| compound | space group | case | method | remark | volume [Å³ per atom] | observed |
|---|---|---|---|---|---|---|
| IrB | Cmcm | - | DFT (r2SCAN) | - | 11.5 | - |
| C₁₈H₂₂Al₂O₄Se₂ | P-1 | under an applied pressure of 1 GPa | r²SCAN+D3(BJ) | - | 9.9 | C18H22Al2O4Se2 (P-1) at ambient pressure: volume 11.39 Å³/atom (163 K, diffraction) |
| PdNiBaP₄ | I-4m2 | under uniaxial strain of -0.5% in the [100] direction | HSEsol | - | 18.0 | - |
| TlPt₂Np₂ | P4/mbm | - | MACE-MPA-0 (machine-learned potential) | not the ground state | 22.8 | - |
| AlSc₃O | Pm-3m | - | DFT-PBEsol | - | 16.4 | - |
| Co₄Ir₃ | Immm | under an applied pressure of 3 GPa | BEEF-vdW | doubtful | 12.4 | - |
| PtSe₂ | Pa-3 | - | GFN1-xTB (tight binding) | - | 20.1 | PtSe2 (P-3m1): volume 20.18 Å³/atom (diffraction) |
| ordered CsRbAuP₀.₅As₀.₅ | Pm | - | DFT-PBEsol | - | 32.9 | - |